[PBEsol] TaTiN2 (space group P-6, #174), +1.5% isotropic strain within the (0001) plane: lattice constant a = 5.189 Å, lattice constant c = 5.637 Å, density = 9.735 g/cm³, mean distance to the nearest neighbour = 2.068 Å, shortest distance from Ti to its first shell of neighbours = 2.125 Å, longest distance from Ti to its first shell of neighbours = 2.134 Å
[PBE+D3(BJ)] Nb2Mo2Se5Te3 (space group Pm), +1.6% uniaxial strain along [001]: lattice constant a = 5.928 Å, lattice constant b = 3.413 Å, lattice constant c = 13.23 Å, density = 7.165 g/cm³, mean distance to the nearest neighbour = 2.609 Å, shortest distance from Mo to its first shell of neighbours = 2.541 Å
[rev-vdW-DF2] Ge2Bi2STe4 (space group R3m): lattice constant a = 4.209 Å, lattice constant c = 53.00 Å, density = 6.772 g/cm³, mean distance to the nearest neighbour = 2.926 Å
[PBEsol] BiScAl2O6 (space group I-42m, #121), pressure: 4 GPa: lattice constant a = 5.158 Å, lattice constant c = 7.427 Å, density = 6.789 g/cm³, mean distance to the nearest neighbour = 1.958 Å, shortest distance from Al to its first shell of neighbours = 1.857 Å, longest distance from Al to its first shell of neighbours = 1.895 Å
[rev-vdW-DF2] MoReTe4 (space group P-6m2): lattice constant a = 3.587 Å, lattice constant c = 13.72 Å, density = 8.606 g/cm³, mean distance to the nearest neighbour = 2.719 Å
[PBE] MgCd3Zn2S6 (space group P3m1, #156): lattice constant a = 4.043 Å, lattice constant c = 19.96 Å, density = 4.023 g/cm³, mean distance to the nearest neighbour = 2.437 Å, shortest distance from Zn to its first shell of neighbours = 2.350 Å, longest distance from Zn to its first shell of neighbours = 2.438 Å
[PBEsol] thiospinel CuCr4FeS8: lattice constant a = 9.697 Å, density = 4.253 g/cm³, mean distance to the nearest neighbour = 2.257 Å [experiment: a = 9.901 Å (spinel, powder, ordered tetrahedral cations)]
[r2SCAN] GeSc2SeTe3 (space group Imm2, #44), pressure: 0.5 GPa: lattice constant a = 5.763 Å, lattice constant b = 5.797 Å, lattice constant c = 11.61 Å, density = 5.346 g/cm³, mean distance to the nearest neighbour = 2.809 Å, shortest distance from Se to its first shell of neighbours = 2.678 Å
[PBE] delafossite CuInO2 (space group R-3m, #166): lattice constant a = 3.360 Å, lattice constant c = 17.52 Å, density = 6.117 g/cm³, mean distance to the nearest neighbour = 1.942 Å, shortest distance from In to its first shell of neighbours = 2.215 Å, longest distance from In to its first shell of neighbours = 2.215 Å [experiment: a = 3.29, c = 17.39 Å (3-layer polytype, powder)]
[PBE+D3(BJ)] ScNbSe4 (space group P-6m2), +1.2% biaxial strain in the (0001) plane: lattice constant a = 3.497 Å, lattice constant c = 12.71 Å, density = 5.597 g/cm³, mean distance to the nearest neighbour = 2.651 Å, shortest distance from Sc to its first shell of neighbours = 2.689 Å, longest distance from Sc to its first shell of neighbours = 2.689 Å
[PBEsol] α-Cr, pressure: 9 GPa: lattice constant a = 2.788 Å, density = 7.968 g/cm³, mean distance to the nearest neighbour = 2.415 Å, shortest distance from Cr to its first shell of neighbours = 2.415 Å, longest distance from Cr to its first shell of neighbours = 2.415 Å, change in volume = -2.934 % [experiment: Cr (Im-3m) at ambient pressure: density = 7200 kg/m³ (at STP); Cr (bcc, Im-3m) at ambient pressure: a = 2.87 Å (298 K)]
[PBEsol] CsCNS (space group Pnma, #62), +1% isotropic strain within the (001) plane: lattice constant a = 8.011 Å, lattice constant b = 6.294 Å, lattice constant c = 8.196 Å, density = 3.070 g/cm³, mean distance to the nearest neighbour = 1.785 Å, shortest distance from Cs to its first shell of neighbours = 3.124 Å [experiment: CsCNS (Pnma): a = 7.978, b = 6.332, c = 8.332 Å (diffraction, on the paper's own axes); unstrained CsCNS (orthorhombic, Pnma): density = 2.98 g/cm³]
[PBEsol] Hf3WO8 (space group Pmmm), +1% biaxial strain in the (001) plane: lattice constant a = 3.574 Å, lattice constant b = 5.009 Å, lattice constant c = 7.020 Å, density = 11.20 g/cm³, mean distance to the nearest neighbour = 2.152 Å, shortest distance from O to its first shell of neighbours = 2.141 Å
[PBE] cubic AlSb: lattice constant a = 6.232 Å, density = 4.082 g/cm³, mean distance to the nearest neighbour = 2.698 Å, shortest distance from Al to its first shell of neighbours = 2.698 Å, longest distance from Al to its first shell of neighbours = 2.698 Å [experiment: a = 6.13 Å (zincblende, 293 K), density = 4.26 g/cm³ (300 K)]
[PBEsol] Zn2In2O5 (space group P63/mmc, #194): lattice constant a = 3.435 Å, lattice constant c = 22.79 Å, density = 6.281 g/cm³, mean distance to the nearest neighbour = 2.015 Å, shortest distance from O to its first shell of neighbours = 1.958 Å, longest distance from O to its first shell of neighbours = 2.182 Å [experiment: a = 3.376, c = 23.15 Å ((1,2)-type)]
[PBE] MnGeO4 (space group Cmmm, #65), -1% isotropic strain within the (001) plane: lattice constant a = 6.242 Å, lattice constant b = 6.284 Å, lattice constant c = 2.910 Å, density = 5.574 g/cm³, mean distance to the nearest neighbour = 1.892 Å, shortest distance from Ge to its first shell of neighbours = 1.892 Å
[PBE] PdNi3Si6 (space group R-3m, #166): lattice constant a = 3.727 Å, lattice constant c = 34.12 Å
[PBEsol] Mg3PAs (space group Pmm2, #25), -3% isotropic strain within the (010) plane: lattice constant a = 4.104 Å, lattice constant b = 4.408 Å, lattice constant c = 6.013 Å, density = 2.729 g/cm³, mean distance to the nearest neighbour = 2.567 Å, shortest distance from As to its first shell of neighbours = 2.625 Å
[PBEsol] L12 Fe3Pd: lattice constant a = 3.670 Å, density = 9.201 g/cm³, mean distance to the nearest neighbour = 2.595 Å [experiment: a = 3.818 Å (diffraction)]
[r2SCAN] ScAlN2 (space group Cm, #8): lattice constant a = 17.54 Å, lattice constant b = 3.315 Å, lattice constant c = 5.055 Å, density = 3.387 g/cm³, mean distance to the nearest neighbour = 1.934 Å, β of the conventional cell = 90.12 °
[r2SCAN] TaNb3O8 (space group P2/m, #10): lattice constant a = 4.943 Å, lattice constant b = 2.890 Å, lattice constant c = 9.898 Å, density = 6.901 g/cm³, mean distance to the nearest neighbour = 1.993 Å, β of the conventional cell = 90.02 °
[PBE] Fe3SnSi (space group R3m, #160): lattice constant a = 5.126 Å, lattice constant c = 18.98 Å, density = 7.252 g/cm³, mean distance to the nearest neighbour = 2.477 Å, shortest distance from Si to its first shell of neighbours = 2.456 Å, longest distance from Si to its first shell of neighbours = 2.570 Å
[r2SCAN] MgZnSe2 (space group Cm, #8): lattice constant a = 7.118 Å, lattice constant b = 12.32 Å, lattice constant c = 6.694 Å, density = 4.203 g/cm³, mean distance to the nearest neighbour = 2.484 Å, β of the conventional cell = 90.01 °
[PBE] GeSiO4 (space group P21/c, #14), -1% axial strain in the [100] direction: lattice constant a = 5.105 Å, lattice constant b = 4.374 Å, lattice constant c = 5.142 Å, density = 5.210 g/cm³, mean distance to the nearest neighbour = 1.793 Å, shortest distance from O to its first shell of neighbours = 1.761 Å